Computed values

compound, space group, case, functional, volume [Å³/atom], experiment
strontium titanium oxide, P4mm, -, PBE, 12, SrTiO3 (Pm-3m): volume = 11.91 Å³/atom (diffraction)
PtPdAuCd, P2/m, +3% biaxial strain in the (001) plane, PET-OMat-S (machine-learned potential), 18, -
magnesium zirconate, Pm-3m, -, r²SCAN, 14, -
Nb, Im-3m, at 15 GPa, GFN1-xTB (tight binding), 17, Nb (Im-3m) at ambient pressure: volume = 18.07 Å³/atom (diffraction)
zinc-blende GeC, F-43m, -2% biaxial strain in the (001) plane, GFN1-xTB (tight binding), 12, -
MoNb₅C₃As₃, P3m1, -, r²SCAN, 14, -
MoTiHf₂Si₄, Pmmm, at 3 GPa, PBE, 16, -
WSiC2, P3m1, +1% biaxial strain in the (0001) plane, PET-OMat-S (machine-learned potential), 12, -